First-principles data

Formula & Symmetry & measured & Theory & Average volume per atom [Å^3/atom] \\
\hline
Ba$_{2}$Sn$_{3}$O$_{8}$ & C2/m, No. 12 & - & r2SCANh & 16.1 \\
rock-salt radium selenide & Fm$\bar{3}$m, No. 225 & - & r2SCAN+rVV10 & 39.4 \\
MgBeSn2P4 & I-4 & - & HSE06+D3 & 21.3 \\
lithium arsenate (Li$_{3}$AsO$_{4}$) & Pmn2$_{1}$, No. 31 & - & HSE06 & 10.4 \\
spinel Y2CdTe4 & Fd-3m & - & r2SCAN & 35.7 \\
Ru2HoSi2 & I4/mmm & volume 16.37 Å³/atom (diffraction) & r2SCAN & 16.4 \\
MgCd2Te3 & Imm2 & - & HSE06 & 34.8 \\
Ba$_{2}$LaO$_{3}$ & Immm, No. 71 & - & r2SCAN & 19.6 \\